Simulation summary

According to LDA, Hf$_{2}$Pd intermetallic (space group I4/mmm, no. 139) has a D(E) averaged from about 0.2 eV below to about 0.2 eV above E$_{F}$ of 0.645 states/eV per atom and an average band velocity magnitude at E$_{F}$ of 4.561 10⁵ m/s.
According to r2SCAN+rVV10, CoRuSn$_{4}$ intermetallic (space group P4/mmm, no. 123) has a D(E) averaged from about 0.2 eV below to about 0.2 eV above E$_{F}$ of 0.685 states/eV per atom.
According to LDA, TiReTe$_{4}$ (titanium rhenium telluride) (space group P$\bar{6}$m2, no. 187) (at 4 GPa) has a D(E) averaged from about 0.2 eV below to about 0.2 eV above E$_{F}$ of 0.837 states/eV per atom.
At the r2SCAN+rVV10 level, NaAg$_{4}$P$_{2}$ (sodium silver phosphide) (space group R$\bar{3}$m, no. 166) shows a D(E) averaged from about 0.2 eV below to about 0.2 eV above E$_{F}$ of 0.252 states/eV per atom.
At the PBEsol level, CoPtGeSi (space group Pmn2$_{1}$, no. 31) (on the lattice of CoNiGeSi) shows a D(E) averaged from about 0.2 eV below to about 0.2 eV above E$_{F}$ of 0.236 states/eV per atom.
According to PBE, AgSnN (space group P63mc) (remark: doubtful) has a D(E) averaged from about 0.2 eV below to about 0.2 eV above E$_{F}$ of 0.042 states/eV per atom.
At the r2SCAN+D4 level, Se (selenium) (space group Pm$\bar{3}$m, no. 221) (started as R-3m) shows a D(E) averaged from about 0.2 eV below to about 0.2 eV above E$_{F}$ of 0.461 states/eV per atom, an average band velocity magnitude at E$_{F}$ of 16.76 10⁵ m/s and an energy per atom referenced to the Pm$\bar{3}$m structure of 0.00 meV/atom.
At the r2SCAN+D3(BJ) level, Li$_{4}$CaCdSn$_{2}$ intermetallic (space group R$\bar{3}$m, no. 166) shows a D(E) averaged from about 0.2 eV below to about 0.2 eV above E$_{F}$ of 0.209 states/eV per atom.
According to PBE, ZnGeSi₂P₄ (space group I4̄, tetragonal) has a D(E) averaged from about 0.2 eV below to about 0.2 eV above E$_{F}$ of 0.243 states/eV per atom.
At the r²SCAN level, a sheet of MoZrTiS6 shows a D(E) averaged from about 0.2 eV below to about 0.2 eV above E$_{F}$ of 0.307 states/eV per atom, a spin polarization P close to the Fermi level of 97.57 % and a largest local magnetic moment (spin contribution) of 1.561 μB.
At the PBE level, ordered Sn$_{0.25}$Ge$_{0.625}$Si$_{0.125}$ (space group P3m1, no. 156) (+1.2% shear strain between [0001] and [11-20]) shows a D(E) averaged from about 0.2 eV below to about 0.2 eV above E$_{F}$ of 0.086 states/eV per atom.
At the PBE level, γ-molybdenum monocarbide shows a D(E) averaged from about 0.2 eV below to about 0.2 eV above E$_{F}$ of 0.217 states/eV per atom, an average band velocity magnitude at E$_{F}$ of 5.512 10⁵ m/s, a shear modulus (VRH average) of 245.1 GPa, a Young's modulus (Voigt–Reuss–Hill average) of 595.5 GPa, a c$_{11}$ of 623.8 GPa and a c$_{12}$ of 201.6 GPa.
At the vdW-DF-C09 level, SbTaS$_{2}$Se$_{2}$ (space group P$\bar{6}$m2, no. 187) (-1% uniaxial strain along [11-20]) shows a D(E) averaged from about 0.2 eV below to about 0.2 eV above E$_{F}$ of 0.598 states/eV per atom.
At the PBEsol level, LuFe2B2C (space group I4/mmm) shows a D(E) averaged from about 0.2 eV below to about 0.2 eV above E$_{F}$ of 0.456 states/eV per atom, a spin polarization P close to the Fermi level of -59.69 %, a largest local magnetic moment (spin contribution) of 1.611 μB, a free-carrier plasma energy averaged over all directions of 3.959 eV, an unscreened plasma energy in the basal plane of 3.932 eV and an intraband plasma energy for polarisation parallel to the c axis of 4.013 eV.
According to optB88-vdW, rock-salt zirconium nitride has a D(E) averaged from about 0.2 eV below to about 0.2 eV above E$_{F}$ of 0.342 states/eV per atom, an average band velocity magnitude at E$_{F}$ of 10.03 10⁵ m/s, a shear modulus (VRH average) of 144.7 GPa, a Young's modulus (Voigt–Reuss–Hill average) of 362.2 GPa, a c$_{11}$ of 523.0 GPa and a c$_{12}$ of 103.0 GPa. As measured, it has a shear modulus of 153 GPa (rock salt, average shear modulus), a Young's modulus of 510 GPa (fcc), a C11 of 471 GPa (295 K, neutron scattering) and a C12 of 88 GPa (295 K, neutron scattering).
According to PBEsol, ordered Ge$_{0.25}$Si$_{0.75}$C (space group Cm, no. 8) (+2% biaxial strain in the (001) plane, other dimensions held) has a D(E) averaged from about 0.2 eV below to about 0.2 eV above E$_{F}$ of 0.161 states/eV per atom.
At the PBE level, HfTi$_{2}$NbN$_{4}$ (hafnium titanium niobium nitride) (space group Pmm2, no. 25) (at 1.5 GPa) shows a D(E) averaged from about 0.2 eV below to about 0.2 eV above E$_{F}$ of 0.399 states/eV per atom.
At the WC level, CrFe$_{2}$Al intermetallic (space group Fm$\bar{3}$m, no. 225) shows a D(E) averaged from about 0.2 eV below to about 0.2 eV above E$_{F}$ of 1.157 states/eV per atom, an average band velocity magnitude at E$_{F}$ of 1.171 10⁵ m/s, a spin polarization P close to the Fermi level of 81.33 % and a largest local magnetic moment (spin contribution) of 0.849 μB.
According to PW91, ordered Fe$_{3}$Ge$_{0.5}$Si$_{0.5}$ (space group P4/mmm, no. 123) (+2% biaxial strain in the (001) plane) has a D(E) averaged from about 0.2 eV below to about 0.2 eV above E$_{F}$ of 0.759 states/eV per atom, a spin polarization P close to the Fermi level of -60.96 % and a largest local magnetic moment (spin contribution) of 2.307 μB.
According to optB88-vdW, MoMnAl intermetallic (space group I4mm, no. 107) has a D(E) averaged from about 0.2 eV below to about 0.2 eV above E$_{F}$ of 0.489 states/eV per atom and an average band velocity magnitude at E$_{F}$ of 3.337 10⁵ m/s.
According to LDA, SnMoTe$_{4}$ (tin molybdenum telluride) (space group P2/m, no. 10) has a D(E) averaged from about 0.2 eV below to about 0.2 eV above E$_{F}$ of 0.652 states/eV per atom, a shear modulus (VRH average) of 23.07 GPa and a Young's modulus (Voigt–Reuss–Hill average) of 58.89 GPa.
According to PBE, W$_{5}$Mo$_{2}$ intermetallic (space group Fmmm, no. 69) has a D(E) averaged from about 0.2 eV below to about 0.2 eV above E$_{F}$ of 0.494 states/eV per atom.
At the PBEsol level, MnP-type NiSi (space group Pnma) (+0.8% biaxial strain in the (001) plane) shows a D(E) averaged from about 0.2 eV below to about 0.2 eV above E$_{F}$ of 0.249 states/eV per atom, an E(ε) − E(0) of 1.315 meV/atom and a half-trace of the in-plane stress tensor (compression negative) of 2.392 GPa.
At the PBE level, hcp Sc (space group P63/mmc) shows a D(E) averaged from about 0.2 eV below to about 0.2 eV above E$_{F}$ of 2.013 states/eV per atom and an average band velocity magnitude at E$_{F}$ of 2.269 10⁵ m/s.
At the PBE level, fluorite-type AuGa$_{2}$ shows a D(E) averaged from about 0.2 eV below to about 0.2 eV above E$_{F}$ of 0.325 states/eV per atom and an average band velocity magnitude at E$_{F}$ of 11.32 10⁵ m/s.
At the LDA level, WC-type tungsten mononitride shows a D(E) averaged from about 0.2 eV below to about 0.2 eV above E$_{F}$ of 0.488 states/eV per atom and an average band velocity magnitude at E$_{F}$ of 7.346 10⁵ m/s.
At the PBEsol level, CuIn4 (space group C2/m) (at 3 GPa) shows a D(E) averaged from about 0.2 eV below to about 0.2 eV above E$_{F}$ of 0.421 states/eV per atom.
According to WC, ordered Hf$_{0.5}$Ti$_{0.5}$N (space group C2/m, no. 12) (on the lattice of HfZrN2) has a D(E) averaged from about 0.2 eV below to about 0.2 eV above E$_{F}$ of 0.363 states/eV per atom.
According to PBEsol, GeWO$_{5}$ (space group Pm, no. 6) (on the lattice of SnWO5) (remark: doubtful) has a D(E) averaged from about 0.2 eV below to about 0.2 eV above E$_{F}$ of 0.055 states/eV per atom.
According to LDA, CuAlS$_{2}$ (copper aluminum disulfide) (space group Amm2, no. 38) has a D(E) averaged from about 0.2 eV below to about 0.2 eV above E$_{F}$ of 0.153 states/eV per atom and an average band velocity magnitude at E$_{F}$ of 9.224 10⁵ m/s.
According to PBEsol, HfSi$_{3}$C$_{3}$Sn (space group P3m1, no. 156) has a D(E) averaged from about 0.2 eV below to about 0.2 eV above E$_{F}$ of 0.337 states/eV per atom.
At the PW91 level, PtFe$_{3}$ intermetallic (space group P4/mmm, no. 123) shows a D(E) averaged from about 0.2 eV below to about 0.2 eV above E$_{F}$ of 0.995 states/eV per atom, an average band velocity magnitude at E$_{F}$ of 2.510 10⁵ m/s, a spin polarization P close to the Fermi level of -53.19 % and a largest local magnetic moment (spin contribution) of 2.727 μB. Experiment gives PtFe3 (Pm-3m) an ordered moment of 2.7 μB (for Fe).